Simulation summary

platinous sulfide (#131), uniaxial [001] strain of +0.5% / optB88-vdW / theoretical smallest direct gap: 0.247 eV; vs measured: unstrained PtS (P42/mmc): optical gap = 0.8 eV (300 K, direct)
zinc blende cadmium monosulfide, +1.2% equibiaxial strain in (001) / HSE06 / theoretical smallest direct gap: 1.782 eV; vs measured: unstrained CdS (zincblende, F-43m): band gap = 2.4 eV (300 K, direct)
CaGaSiH (P3m1), -1.5% biaxial strain in the (0001) plane / PBEsol+D3 / theoretical smallest direct gap: 1.333 eV
rock salt barium monotelluride, +2% equibiaxial strain in (110) / GW (G₀W₀@PBE) / theoretical smallest direct gap: 2.833 eV
zinc-blende ZnSe (F-43m) / PBEsol / theoretical smallest direct gap: 1.241 eV; vs measured: band gap = 2.6 eV (cubic)
hexagonal lanthanum sesquioxide (#164), pressurized to 8 GPa / r2SCAN / theoretical smallest direct gap: 4.355 eV; vs measured: La2O3 (C-form, Ia-3): optical gap = 5.6 eV (film, onset of strong absorption, UV absorption edge)
YPtSb (F-43m), at 1.5 GPa / HSE06@PBE / theoretical smallest direct gap: 1.057 eV; vs measured: YPtSb (F-43m) at ambient pressure: band gap = 0.16 eV (high-temperature resistivity)
CdZn2Te3 (I-4m2) / HSE06@PBE / theoretical smallest direct gap: 1.859 eV
alpha-MgH2 (P42/mnm), +2.25% shear strain between [001] and [100] / r2SCAN / theoretical smallest direct gap: 5.232 eV
delafossite copper indium oxide (#166) / HSEsol / theoretical smallest direct gap: 2.623 eV
Sc3AlN4 (I4/mmm), -1% biaxial strain in the (001) plane / optB88-vdW / theoretical smallest direct gap: 0.371 eV
lithium metagallate (#141) / PBE / theoretical smallest direct gap: 3.787 eV; vs measured: LiGaO2 (Pna21): band gap = 5.6 eV (powder, optical band gap)
B1 lead monotelluride / PBE / theoretical smallest direct gap: 0.779 eV; vs measured: smallest direct gap = 0.32 eV (rocksalt, 300 K, direct)
B2AsSb (P-4m2), +3.6% biaxial strain in the (001) plane / HSE06@PBE / theoretical smallest direct gap: 0.855 eV
lanthanum yttriate (#156), pressurized to 1.5 GPa / PBE0 / theoretical smallest direct gap: 6.734 eV
zinc blende aluminum monophosphide, uniaxial [001] strain of -2% / HSE06@PBE / theoretical smallest direct gap: 4.113 eV; vs measured: unstrained AlP (zincblende, F-43m): smallest direct gap = 3.62 eV (298 K)
AlBPSb (#156), +2.4% strain along [0001], no Poisson relaxation / PBEsol / theoretical smallest direct gap: 1.207 eV
MgMoN2 (P63/mmc), +1% biaxial strain in the (0001) plane / GLLB-SC / theoretical smallest direct gap: 1.935 eV
dilithium cyanamide (#139) / LDA / theoretical smallest direct gap: 3.407 eV
InBPSb (#160), +1.5% equibiaxial strain in (0001) / HSE06@PBE / theoretical smallest direct gap: 1.156 eV
cadmium carbodiimide (#166), pressurized to 5 GPa / HSE06@PBE / theoretical smallest direct gap: 3.754 eV
CsZnCl₃ (#221) / HSE06@PBE / theoretical smallest direct gap: 2.928 eV
wurtzite germanium carbide, pressurized to 1.5 GPa / HSE06 / theoretical smallest direct gap: 4.022 eV
vacancy-ordered double perovskite cesium hexachloroplatinate(IV) (#225) / HSE06@PBE / theoretical smallest direct gap: 3.377 eV; vs measured: optical gap = 2.16 eV (powder)